Computed values

monoclinic LaYNb2O8 (space group C2, No. 5), nitrogen replacing oxygen (site 4 of 4), substitution level 1/16 by PBE => theoretical widest band gap in the vicinity of the Fermi level 2.494 eV, theoretical energy separation between the highest filled and lowest empty states 0.706 eV
orthorhombic TaWMo (space group Cmmm, No. 65), (010) surface plane, 20.3 Å slab by PET-MAD-S 1.6 (machine-learned potential) => surface energy γ 3.23 J/m2
orthorhombic ZrNiSi2 (space group Pmn21, No. 31), (100) surface plane, 5.8 Å slab by PBEsol => surface energy γ 1.67 J/m2
rhombohedral GaBPAs (space group R3m, No. 160), neutral gallium antisite on the arsenic site, 28-atom simulation cell, with respect to the elemental phases by PET-OMat-S (machine-learned potential) => E_f 0.77 eV
ZrLi (space group P4/nmm), (100) surface, 7.5 Å film by PBEsol => nearest-neighbor distance averaged over all atoms 2.940 Å, vertical distance between the film's topmost and bottommost nuclei 7.772 Å, shortest interatomic contact 2.838 Å
fcc Ag, substitutional cobalt atom, substitution level 1/27 by PBE => spin polarisation near the Fermi level -23.89 %, total magnetic moment per cell 1.307 μ_B, largest on-site spin moment 1.715 μ_B
monoclinic AgIn (space group Pm, No. 6), cadmium replacing silver (next to 6 Ag and 6 In), 20% Cd substitution by r2SCAN => average DOS within approximately ±0.4 eV of the Fermi level 0.342 states/eV per atom
tetragonal AgInSe2 (space group P4/nmm, No. 129), (100) surface plane, 7.8 Å slab by PBEsol => conduction band minimum below the vacuum level 4.90 eV
BaAlBO3F2 (space group P-62c) by HSE06@PBE => theoretical widest band gap in the vicinity of the Fermi level 8.291 eV, theoretical energy separation between the highest filled and lowest empty states 8.291 eV; vs measured: optical gap = 7.52 eV (UV absorption edge)
orthorhombic WMoO6 (space group Pmn21, No. 31) by r2SCAN (remark: doubtful: it includes the strain energy of another functional's geometry) => formation energy -2.14 eV atom⁻¹
cubic PdPt3 (space group Pm-3m, No. 221) by MACE-MPA-0 (machine-learned potential) => V/N 15.5 A^3/atom
orthorhombic WMoSi4 (space group Cmmm, No. 65), (100) surface plane, 6.8 Å slab by PBE => WF 4.25 eV
CuPt-ordered GaAlAs2, (11-20) surface plane, 6.0 Å slab by LDA => VBM depth below vacuum 5.38 eV
ZnS, film with its surfaces parallel to the (10-10) planes, approximately 10 Å thick, with Te on the outermost S sites by HSE06@PBE => theoretical band gap 1.61 eV
monoclinic W3MoSi8 (space group P2/m, No. 10), neutral silicon vacancy (site 1 of 4), 24-atom simulation cell by PBEsol => average outward breathing displacement of the defect's nearest neighbours -0.028 Å, max. displacement of host atoms 0.132 Å
Cs2SnPbCl3Br3 (space group Pm) by HSE06@PBE => theoretical band gap 2.05 eV
orthorhombic Fe2Co2PtNi (space group Amm2, No. 38) by PBEsol => magnetization M 1.58 Bohr magnetons per atom
orthorhombic TiIrSi2 (space group Pmc21, No. 26), (010) surface plane, 9.3 Å slab by optB88-vdW => average DOS within approximately ±0.2 eV of the Fermi level 0.691 states/eV per atom
orthorhombic LiLaSnP2 (space group Pmmm, No. 47), neutral phosphorus vacancy, 30-atom simulation cell by r2SCAN => average DOS within approximately ±0.4 eV of the Fermi level 0.332 states/eV per atom
cubic RbAu (space group Pm-3m, No. 221), (110) surface plane, 14.8 Å slab by HSE06@PBE => theoretical band gap 0.97 eV
tetragonal Hg2STe (space group P-4m2, No. 115), phosphorus replacing sulfur, -0.5% biaxial strain in the (001) plane, 1/8 doping by PBEsol (remark: doubtful: it includes the strain energy of another functional's geometry) => substitution energy 0.90 eV
monoclinic Ga5AlP3N3 (space group Cm, No. 8) by revTPSS (remark: doubtful: it includes the strain energy of another functional's geometry) => formation energy referenced to the Cm phases of Ga5AlN6 and Ga5AlP6 159.4 meV atom⁻¹
tetragonal NbMoRu2 (space group P4/mmm, No. 123), vanadium replacing niobium, substitution level 1/8 by PBE (remark: doubtful: it includes the strain energy of another functional's geometry) => substitution energy -0.03 eV
tetragonal Fe2CoPd (space group P4/mmm, No. 123), (110) surface plane, 3.9 Å slab by PBE (remark: doubtful: differences from other cells or methods may come from unequal k-meshes, smearings or other settings) => largest on-site spin moment 2.948 μ_B